Computed values

tetragonal KAgC2 in P4/mmm, no. 123 (-0.75% (110) biaxial strain) was studied in rMS-RPBEl, where its mean atomic volume equals 26 Å^3/atom.
rhombohedral HgZn3S2Te2 in R3m, no. 160 was studied in DFT-PBEsol, where its mean atomic volume equals 25 Å^3/atom.
orthorhombic Sr2CuO3 in Immm, no. 71 was studied in DFT (LDA), where its mean atomic volume equals 14 Å^3/atom. When it is measured, the volume is 14.54 Å³/atom (diffraction).
Within DFT-r2SCAN, Ti3Ta2Zn in Cmmm is found to have a mean atomic volume of 17 Å^3/atom.
CuSnS3 in R-3 was studied in r²SCAN+D3(BJ), where its mean atomic volume equals 21 Å^3/atom.
orthorhombic Re2S2TeSe in Imm2, no. 44 was studied in vdW-DF3-opt1, where its mean atomic volume equals 20 Å^3/atom.
tetragonal La2ScZn in P4mm, no. 99 was studied in DFT-HSE06 (remark: doubtful: it relaxed to a cell whose proportions differ from the given one's by over 8%), where its mean atomic volume equals 29 Å^3/atom.
Within DFT-PBEsol, tetragonal AgCuZnPbSe4 in I-4, no. 82 is found to have a mean atomic volume of 25 Å^3/atom.
Within PET-OMat-S (machine-learned potential), orthorhombic Pd2B in Pnnm, no. 58 is found to have a mean atomic volume of 13 Å^3/atom. Experimentally, Pd2B (Pnnm) has a volume of 12.47 Å³/atom (diffraction).
Within PET-MAD-S 1.6 (machine-learned potential), Ag4SnSb in P4/mmm is found to have a mean atomic volume of 20 Å^3/atom.
Within DFT (LDA), monoclinic In2Ga2PSb3 in Cm, no. 8 (under an applied pressure of 4.5 GPa) is found to have a mean atomic volume of 27 Å^3/atom.
Within r²SCAN+SOC, RbBr2 in C2/m is found to have a mean atomic volume of 41 Å^3/atom.
gamma''-NbNi3 in I4/mmm was studied in r²SCAN+rVV10, where its mean atomic volume equals 12 Å^3/atom. As measured, NbNi3 (I4/mmm) has a volume of 12.14 Å³/atom (diffraction).
Within WC, tetragonal PdAuSn4 in P4/mmm, no. 123 is found to have a mean atomic volume of 24 Å^3/atom.
Within DFT-HSE06, In2AlNSb2 in P3m1 (at 2 GPa) is found to have a mean atomic volume of 25 Å^3/atom.
monoclinic Mg2CoZn2Cd in C2/m, no. 12 was studied in DFT-PBEsol, where its mean atomic volume equals 16 Å^3/atom.
Within HISS, monoclinic In3GaNAs3 in Cm, no. 8 is found to have a mean atomic volume of 23 Å^3/atom.
Within rev-vdW-DF2, ZrAl2Si in Cmcm is found to have a mean atomic volume of 17 Å^3/atom.
trigonal CsHgBiF6 in P312, no. 149 was studied in PET-MAD-S 1.6 (machine-learned potential), where its mean atomic volume equals 23 Å^3/atom.
Within GFN1-xTB (tight binding), trigonal Mo3S5Se in P3m1, no. 156 (remark: doubtful: it relaxed to a cell whose proportions differ from the given one's by over 8%) is found to have a mean atomic volume of 18 Å^3/atom.
Within PET-OMat-S (machine-learned potential), rhombohedral KIrSe2 in R3m, no. 160 is found to have a mean atomic volume of 24 Å^3/atom.
Within r²SCANh, trigonal GaInAsN in P3m1, no. 156 is found to have a mean atomic volume of 19 Å^3/atom.
Within vdW-DF3-opt1, Na3VS3Se in R3m is found to have a mean atomic volume of 39 Å^3/atom.
Within GAM, tetragonal NiCuAs in P4/nmm, no. 129 is found to have a mean atomic volume of 14 Å^3/atom.
In3CrNi2O6 in C2/m was studied in DFT-HSE06, where its mean atomic volume equals 12 Å^3/atom.
Within DFT-HSE06, monoclinic Zn5Ag3Al4 in Cm, no. 8 is found to have a mean atomic volume of 16 Å^3/atom.
Within PET-OMat-S (machine-learned potential), tetragonal SrLaCo2N2 in P-4m2, no. 115 is found to have a mean atomic volume of 16 Å^3/atom.
Within DFT-PBEsol, trigonal Ni2Al2Ge in P-3m1, no. 164 is found to have a mean atomic volume of 13 Å^3/atom.
orthorhombic MgZnSe2 in Pmn2_1, no. 31 was studied in DFT-r2SCAN, where its mean atomic volume equals 23 Å^3/atom.
half-Heusler ZrCoAs (-1.2% (001) biaxial strain) was studied in SCAN0, where its mean atomic volume equals 15 Å^3/atom.
Within SevenNet-l3i5 (machine-learned potential), MgZnHg4Se4Te2 in Cm is found to have a mean atomic volume of 31 Å^3/atom.
Within SCAN+rVV10, orthorhombic TaSi2 in Fddd, no. 70 is found to have a mean atomic volume of 14 Å^3/atom. As measured, TaSi2 (P6422) has a volume of 14.47 Å³/atom (diffraction).